Computed values

Crystal	Space group	System	Theory	Remark	Result	measured
magnesium aluminate spinel	Fd$\bar{3}$m, no. 227	-1% (110) biaxial strain	rigid-ion Morse (force field)	-	volume 9.3 Å³/atom	unstrained MgAl2O4 (Fd-3m): volume 9.87 Å³/atom (diffraction)
Ru$_2$NiGa$_2$ intermetallic	I4mm, no. 107	with the lattice vectors of Ru$_2$NiAl$_2$	v2-sregTM	-	density of states within about 0.2 eV of the Fermi level 1.193 states/eV per atom	-
VIr$_5$ intermetallic	Cmmm, no. 65	-	MACE-MPA-0 (machine-learned potential)	-	volume 14.3 Å³/atom	-
SnGeAs2	I-42d	-	PBEsol	-	density 5.914 g/cm³; mean distance to the nearest neighbour 2.557 Å; lattice constant a 6.917 Å; lattice constant c 8.009 Å; mean distance from the Sn site to its 4 nearest neighbours 2.841 Å	-
In2AlSb3	I4/mmm	-1.5% uniaxial strain along [110]	OFR2	-	density of states within about 0.2 eV of the Fermi level 0.586 states/eV per atom	-
Sr2CaMgCl8	Cmmm	+2% biaxial strain in the (100) plane, other dimensions held	PBEsol	-	calculated band gap 4.67 eV	-
Fe$_4$PtPd intermetallic	F$\bar{4}$3m, no. 216	ε_[001] = +2%, uniaxial	EAM (force field)	-	volume 12.6 Å³/atom	-
Cu2 Hf1 S1 Se2	C2/m, no. 12	ε_[010] = -1.2%, uniaxial	HSE06	-	calculated smallest direct gap 1.597 eV; energy relative to the unstrained cell 1.204 meV/atom; uniaxial stress, positive in tension -1.591 GPa	-
O3 Sb1 Ti1	R3m, no. 160	-	vdW-DF-cx+U+SOC	-	calculated band gap 1.40 eV	-
H1 Na1 Se1 Zn1	R$\bar{3}$m, no. 166	-	PET-OMAD-S (machine-learned potential)	-	shear modulus (Hill average) 19.13 GPa; Young's modulus (Hill average) 48.27 GPa; elastic constant C11 76.13 GPa; elastic constant C12 27.41 GPa; elastic constant C13 19.71 GPa; elastic constant C33 38.27 GPa	-
CsCl-type MnPd	-	-	WC	not the ground state; doubtful	mean Fermi velocity 4.938 10⁵ m/s	-
ScHf$_2$N$_3$ (scandium hafnium nitride)	P$\bar{3}$m1, no. 164	-	LDA	-	density of states within about 0.2 eV of the Fermi level 0.251 states/eV per atom	-
VFe5S8	Pm	-2.4% biaxial strain in the (001) plane, other dimensions held	vdW-DF2	-	calculated band gap 0.00 eV	-
CdBiAsO5	P-1	+1.5% biaxial strain in the (001) plane	r2SCAN	doubtful	hole mass (harmonic mean over directions) 2.517 m_e	-
Ti$_3$VCo$_4$ intermetallic	P4/mmm, no. 123	-	PBEsol	-	formation energy -0.32 eV/atom	-
I1 N1 U1	P4/nmm, no. 129	-	rVV10	doubtful	density of states within about 0.2 eV of the Fermi level 1.199 states/eV per atom; spin polarisation near the Fermi level 100 %	-
filled β-cristobalite-type CsTaN$_2$	Fd$\bar{3}$m, no. 227	-	r2SCAN	-	volume 22.0 Å³/atom	-
La$_2$MnCuSi$_4$ (lanthanum manganese copper silicide)	Amm2, no. 38	-	LDA	doubtful: it includes the strain energy of another functional's geometry	formation energy -0.55 eV/atom	-
BaMn$_2$Ge$_2$ (barium manganese germanide)	I4/mmm, no. 139	+1% (001) biaxial strain	PBEsol	-	volume 20.3 Å³/atom	-
V$_5$Pd$_7$ intermetallic	C2/m, no. 12	-	PET-OMat-S (machine-learned potential)	-	volume 14.4 Å³/atom	-
Ta$_5$WMn$_4$ intermetallic	P4/mmm, no. 123	under an applied pressure of 12 GPa	HSE06	-	density of states within about 0.2 eV of the Fermi level 0.352 states/eV per atom	-
RaMoF$_6$ (radium molybdenum fluoride)	R$\bar{3}$m, no. 166	-	revM06	-	net magnetic moment 0.25 μB/atom	-
tetradymite-type Bi2Te2Se	R-3m	+3% uniaxial strain along [11-20]	optB86b-vdW	-	calculated band gap 0.00 eV	unstrained Bi2Te2Se (kawazulite, rhombohedral tetradymite-type, R-3m): band gap 0.3 eV (single crystal, 295 K, infrared reflectance with Kramers-Kronig analysis)
BaBi2PdO5	P4/mbm	-	PBEsol	-	volume 14.8 Å³/atom	-
Au$_2$GaSb$_2$ (gold gallium antimonide)	Cmc2$_1$, no. 36	-	SevenNet-l3i5 (machine-learned potential)	-	volume 25.4 Å³/atom	-
NiCo2Ga3	P4/mmm	-	SevenNet-0 (machine-learned potential)	doubtful: it relaxed to a cell whose proportions differ from the given one's by over 8%	lowest optical phonon at the zone centre (negative if imaginary) 102.0 cm⁻¹	-
Tl2AuI3Br2	P-1	-	LC-ωPBE	-	calculated smallest direct gap 4.849 eV	-
C1 Cl2 O1 S1	P2$_1$/c, no. 14	-	DD-r2SCANH+SOC	-	calculated band gap 5.77 eV	-
carbon diselenide	Cmce, no. 64	under an applied pressure of 3 GPa	HSE06+D3(BJ)	-	calculated smallest direct gap 2.103 eV; hole mass (harmonic mean over directions) 0.446 m_e	-
C$_3$H$_5$N$_3$O$_4$	Cc, no. 9	under an applied pressure of 3 GPa	DD-r2SCANH	-	calculated smallest direct gap 6.805 eV	-
B1 Ba1 Ga1 O4	Pnma, no. 62	-	MACE-MPA-0 (machine-learned potential)	-	volume 13.1 Å³/atom	-
LaY$_5$Sb$_6$ (lanthanum yttrium antimonide)	C2/m, no. 12	-	PBEsol	-	formation energy -1.20 eV/atom	-